DFT results

Q: What does r2SCAN+SOC give for Ir3Sn2Pb (R32)?
A: The mean atomic volume is 20.0 Å3/atom.

Q: What does r2SCAN meta-GGA give for ZrVAs (I4/mmm)?
A: The mean atomic volume is 16.6 Å3/atom.

Q: What does SCAN+rVV10 give for HfNbSe2Te2 (P-3m1)?
A: The mean atomic volume is 25.9 Å3/atom.

Q: What does r2SCAN+D3(BJ) give for Hg2OTe (I-42d)?
A: The mean atomic volume is 24.6 Å3/atom.

Q: What does DFT (PBEsol) give for ScNi2Si2 (I4/mmm)?
A: The mean atomic volume is 13.6 Å3/atom.

Q: What does vdW-DF3-opt2 give for orthorhombic caesium lead bromide (uniaxial strain ∥ [001]: +0.8%)?
A: The mean atomic volume is 37.0 Å3/atom.
In the lab, unstrained CsPbBr3 (Pnma) shows a volume of 39.66 Å³/atom (293 K, diffraction).

Q: What does r2SCAN meta-GGA give for Ru2AlSi (Fm-3m) (+1% uniaxial strain along [110])?
A: The mean atomic volume is 12.7 Å3/atom.

Q: What does MACE-MPA-0 (machine-learned potential) give for Mg2SnGeO6 (R3)?
A: The mean atomic volume is 10.9 Å3/atom.

Q: What does r2SCAN+D3(BJ)-ATM give for hexagonal GaTe (P63/mmc)?
A: The mean atomic volume is 30.6 Å3/atom.
In experiments on GaTe (C2/m), the volume is 29.94 Å³/atom (diffraction).

Task: estimate the MACE-MPA-0 (machine-learned potential) result for YInO3 (yttrium indate) (R3c).
Answer: mean atomic volume 14.1 Å3/atom
Experiment gives YInO3 (P63cm) a volume of 13.86 Å³/atom (diffraction).

Task: estimate the DFT (PBEsol) result for Ba2CuO3 (Immm).
Answer: mean atomic volume 16.5 Å3/atom

Q: What does DFT (PBEsol) give for MgRuSn (Pmmm)?
A: The mean atomic volume is 20.2 Å3/atom.